rVV10 predicts that Zr2SSeTe2 (P3m1) (at 1 GPa) (remark: without LO-TO splitting) has a maximum zone-center phonon frequency (no LO-TO splitting) of 278 cm⁻¹.
r²SCAN gives vacancy-ordered double perovskite Rb2SnCl6 (Fm-3m) (remark: without LO-TO splitting) a maximum zone-center phonon frequency (no LO-TO splitting) of 308 cm⁻¹. Measurements on it find a highest zone-centre phonon of 318 cm⁻¹ (at room temperature, by Raman spectroscopy, on small crystals).
HSE06 predicts that CsKH₂I₄ (I422) (under 2 GPa) (remark: without LO-TO splitting) has a maximum zone-center phonon frequency (no LO-TO splitting) of 759 cm⁻¹.
r²SCAN predicts that Zn4SeS3F4 (P1) (remark: without LO-TO splitting) has a maximum zone-center phonon frequency (no LO-TO splitting) of 521 cm⁻¹.
MEAM (force field) gives PdCu₂ (C2/m) (uniaxially strained by +1.2% along [100]) (remark: without LO-TO splitting) a maximum zone-center phonon frequency (no LO-TO splitting) of 208 cm⁻¹.
HSE06 predicts that Rb₂CuAuC₄ (Pmmm) (under 1 GPa) (remark: without LO-TO splitting) has a maximum zone-center phonon frequency (no LO-TO splitting) of 2094 cm⁻¹.
PBEsol gives CsLiGa₂S₄ (I4̄) (remark: without LO-TO splitting) a maximum zone-center phonon frequency (no LO-TO splitting) of 354 cm⁻¹.
HSE06 gives silver thiophosphate (P4̄3m) (remark: without LO-TO splitting) a maximum zone-center phonon frequency (no LO-TO splitting) of 503 cm⁻¹.
HSE06 gives Ca2CuO3 (Immm) (+2% biaxial strain in the (100) plane) (remark: without LO-TO splitting) a maximum zone-center phonon frequency (no LO-TO splitting) of 580 cm⁻¹. When unstrained Ca2CuO3 (Immm) is measured, the highest zone-centre phonon is 670 cm⁻¹ (powder, FTIR transmission).
r²SCAN gives double perovskite MgLa₂GeO₆ (remark: without LO-TO splitting) a maximum zone-center phonon frequency (no LO-TO splitting) of 725 cm⁻¹.
EAM (force field) gives FeAu₇ (Fm3̄m) (remark: not the ground state; without LO-TO splitting) a maximum zone-center phonon frequency (no LO-TO splitting) of 175 cm⁻¹.
PBEsol predicts that RbKNaBi (F4̄3m) (remark: without LO-TO splitting) has a maximum zone-center phonon frequency (no LO-TO splitting) of 120 cm⁻¹.
PBEsol predicts that orthorhombic silver aluminate ((001) plane strained biaxially by -2.4%) (remark: without LO-TO splitting) has a maximum zone-center phonon frequency (no LO-TO splitting) of 849 cm⁻¹. Measurements on unstrained AgAlO2 (3-layer polytype, R-3m) find a highest zone-centre phonon of 711 cm⁻¹ (powder, Raman).
r²SCAN gives BaSn₂S₃ (C2/c) (remark: without LO-TO splitting) a maximum zone-center phonon frequency (no LO-TO splitting) of 309 cm⁻¹.
HSE06 predicts that Ca₄N₂ClI (P6̄m2) (under 2 GPa) (remark: without LO-TO splitting) has a maximum zone-center phonon frequency (no LO-TO splitting) of 511 cm⁻¹.
r²SCAN predicts that V3IrRh2 (C2/m) (remark: without LO-TO splitting) has a maximum zone-center phonon frequency (no LO-TO splitting) of 253 cm⁻¹.